Within r2SCAN meta-GGA, In3Al2As2Sb3 [Cm] (-1% biaxial strain in the (001) plane) is found to have a volume per atom of 30 Å³/atom.
beta-Ga2O3 [C2/m] was studied in DFT (PBEsol), where its volume per atom equals 11 Å³/atom. Experiment gives Ga2O3 (C2/m) a volume of 10.44 Å³/atom (273 K, diffraction).